Computed values

When TaSbO5 in I4mm is calculated with PET-OMAD-S (machine-learned potential) (remark: without LO-TO splitting), the highest zone-center phonon is 989 cm⁻¹. When CdZnTe2 in P3m1 (-0.75% biaxial strain in the (0001) plane) is calculated with PBEsol+D3 (remark: without LO-TO splitting), the highest zone-center phonon is 195 cm⁻¹. We ran DFT-PBE on GaSbO4 in No. 152 (remark: without LO-TO splitting) and found that its highest zone-center phonon is 824 cm⁻¹. When MgZnSe2 in No. 160 (at 1.5 GPa) is calculated with DFT-PBEsol (remark: without LO-TO splitting), the highest zone-center phonon is 306 cm⁻¹. When Pt3Au in No. 221 is calculated with DFT (LDA) (remark: without LO-TO splitting), the highest zone-center phonon is 193 cm⁻¹. We ran PBE+D3(BJ) on CdPTe3 in No. 12 (remark: without LO-TO splitting) and found that its highest zone-center phonon is 377 cm⁻¹. When In2Ga3AlN6 in No. 8 is calculated with GFN1-xTB (tight binding) (remark: without LO-TO splitting), the highest zone-center phonon is 511 cm⁻¹. When InGa3N4 in No. 115 (-1.2% biaxial strain in the (001) plane) is calculated with DFT-PBEsol (remark: without LO-TO splitting), the highest zone-center phonon is 679 cm⁻¹. When HfTa3C4 in No. 221 (at 7.5 GPa) is calculated with vdW-DF-cx (remark: without LO-TO splitting), the highest zone-center phonon is 678 cm⁻¹. Experiment gives unstrained BN (hexagonal, AA' stacking, P63/mmc) a highest zone-centre phonon of 1366 cm⁻¹ (Raman spectroscopy). When BN in No. 194 (+1% biaxial strain in the (0001) plane) is calculated with rVV10 (remark: without LO-TO splitting), the highest zone-center phonon is 1275 cm⁻¹. When NiAs-type PtPb is calculated with PET-OMAD-S (machine-learned potential) (remark: without LO-TO splitting), the highest zone-center phonon is 155 cm⁻¹. We ran DFT-r2SCAN on Ga3AlP3Sb in Amm2 (remark: without LO-TO splitting) and found that its highest zone-center phonon is 447 cm⁻¹. We ran PET-OMAD-S (machine-learned potential) on SrHf5 in No. 10 (remark: without LO-TO splitting) and found that its highest zone-center phonon is 157 cm⁻¹. When BaAlSiH in No. 156 (-0.8% biaxial strain in the (0001) plane) is calculated with DFT-PBEsol (remark: without LO-TO splitting), the highest zone-center phonon is 1237 cm⁻¹. We ran DFT-PBE on B2 AlPd in No. 221 (+1.6% uniaxial strain along [110]) (remark: without LO-TO splitting) and found that its highest zone-center phonon is 233 cm⁻¹. We ran PET-OMAD-S (machine-learned potential) on RbCuTiN2 in No. 115 (remark: without LO-TO splitting) and found that its highest zone-center phonon is 540 cm⁻¹.